Simulation summary

formula & symmetry & case & method & remark & ω$_{max}$(Γ) [1/cm] & experimental value \\
\hline
LiInC & P6$_3$/mmc & - & PBEsol & without LO-TO splitting & 541 & - \\
RbMgNaTe$_2$ & I$\bar{4}$m2 & - & AM05 & without LO-TO splitting & 239 & - \\
ZnSiO$_3$ & R$\bar{3}$c & - & rigid-ion Morse (force field) & without LO-TO splitting & 948 & - \\
Ta$_5$Cr$_2$ & R$\bar{3}$m & - & PET-OMat-S (machine-learned potential) & without LO-TO splitting & 239 & - \\
Rh$_3$PtCu$_3$ & R3m & - & SevenNet-l3i5 (machine-learned potential) & without LO-TO splitting & 255 & - \\
MgErCu$_2$ & Fm$\bar{3}$m & - & PBEsol & not the ground state; without LO-TO splitting & 227 & - \\
Bi$_2$Te$_3$O$_{10}$ & C2/c & - & MACE-MPA-0 (machine-learned potential) & doubtful: it relaxed to a cell whose proportions differ from the given one's by over 8%; without LO-TO splitting & 759 & - \\
ordered GaSe$_{0.5}$S$_{0.5}$ & R3m & - & r2SCAN+D3(BJ) & without LO-TO splitting & 341 & GaSe0.5S0.5 (alloy, layered hexagonal, P63/mmc): highest zone-centre phonon = 340 cm⁻¹ (Raman spectroscopy) \\
ScNbO$_4$ & Cmmm & +1.6% strain along [100], no Poisson relaxation & PBEsol & without LO-TO splitting & 771 & - \\
Nb3Al2 & P4/mbm & - & PET-MAD-S 1.6 (machine-learned potential) & without LO-TO splitting & 486 & - \\
Mg6Zn4CdSi & Cmmm & - & PET-MAD-S 1.6 (machine-learned potential) & without LO-TO splitting & 295 & - \\
Cd$_7$Al & Fm$\bar{3}$m & - & PET-OMat-S (machine-learned potential) & without LO-TO splitting & 154 & - \\
ordered Cd$_{0.5}$Zn$_{0.5}$Se & P3m1 & - & r²SCAN & without LO-TO splitting & 209 & - \\
Lu2Co2O3Se2 & I4/mmm & - & PBEsol & not the ground state; without LO-TO splitting & 560 & - \\
YNi4Ga2Al & R-3m & - & SevenNet-0 (machine-learned potential) & without LO-TO splitting & 362 & - \\
Ag$_2$TiN$_2$ & P$\bar{3}$m1 & - & SevenNet-0 (machine-learned potential) & without LO-TO splitting & 690 & - \\
Co4SSe3 & Pmn21 & - & PET-OMat-S (machine-learned potential) & without LO-TO splitting & 458 & - \\
Au$_2$Sn$_3$Pb & Pn$\bar{3}$m & - & HISS & without LO-TO splitting & 131 & - \\
Li5NI2 & Immm & - & PBEsol & without LO-TO splitting & 618 & - \\
Fe2Pt3Ni3 & Cm & - & EAM (force field) & without LO-TO splitting & 283 & - \\
TiVCr2N4 & Pmm2 & - & PET-OMat-S (machine-learned potential) & without LO-TO splitting & 591 & - \\
CuInSbO4 & Imma & - & SevenNet-0 (machine-learned potential) & without LO-TO splitting & 468 & - \\
TiGeSi$_2$O$_8$ & P3 & - & PET-OMAD-S (machine-learned potential) & without LO-TO splitting & 1168 & - \\
Y2PdCu3Ga4 & P-4m2 & - & PBEsol & without LO-TO splitting & 258 & - \\